| Crystal | Symmetry | Case | experiment | Theory | Remark | Result |
|---|---|---|---|---|---|---|
| Zr2Hf2C3N | R3m | +2% uniaxial strain along [0001] | - | DFT-PBEsol | - | lattice constant a 3.252 angstrom; unit cell dimension c 32.57 angstrom; crystal density 9.844 g/cc; mean NN distance 2.288 angstrom; minimum distance from Zr to its nearest neighbors 2.276 angstrom; longest Zr–neighbour distance in the first coordination sphere 2.358 angstrom |
| cerium oxychloride | P4/nmm | - | - | DFT-PBE | - | net spin moment 0.3 μ_B/atom |
| zincblende SiGe | - | - | - | GFN1-xTB (tight binding) | - | shear modulus (VRH average) 39.02 GPa; Young's modulus (Voigt–Reuss–Hill average) 100.0 GPa; stiffness matrix element C11 114.3 GPa; stiffness matrix element C12 57.39 GPa; stiffness matrix element C44 48.20 GPa |
| FeCl3 | Pm-3m | at 8 GPa | FeCl3 (R-3) at ambient pressure: volume 23.04 Å³/atom (diffraction) | DFT-PBEsol | - | atomic volume 23 Å³ per atom |
| HfW5Si9 | Fmm2 | - | - | DFT-PBE | - | formation energy -0.2 eV per atom |
| SnHfSr2O6 | C2/m | at 12 GPa | - | DFT-PBE | doubtful | conduction-band effective mass 0.53 m₀ |
| Ge2SbGaTe5 | P3m1 | -4.5% biaxial strain in the (0001) plane, other dimensions held | - | DFT-PBE | doubtful | mean density of states in a window of roughly ±0.2 eV centred on E_F 0.338 states/eV per atom |
| GeScInTe4 | I-4m2 | - | - | DFT-PBE | - | atomic volume 31 Å³ per atom |
| zinc germanium nitride | R3m | - | ZnGeN2 (beta-NaFeO2-type orthorhombic, Pna21): band gap 3.4 eV (powder, UV-vis diffuse reflectance) | RPBE+U | - | calculated E_gap 0.0 eV |
| In2ScYN4 | P1 | - | - | SevenNet-l3i5 (machine-learned potential) | - | shear sound speed (polycrystalline) 3.571 km s⁻¹; Debye characteristic temperature from elastic data 502.4 K |
| Al2GaInSb4 | Pm | - | - | PBE+D3(BJ) | doubtful: the gap is so narrow that the bands may be crossed or inverted | calculated E_gap 0.1 eV |
| CuPt-ordered AlGaAs2 | R3m | -0.75% uniaxial strain along [0001] | - | DFT-PBE | - | atomic volume 24 Å³ per atom |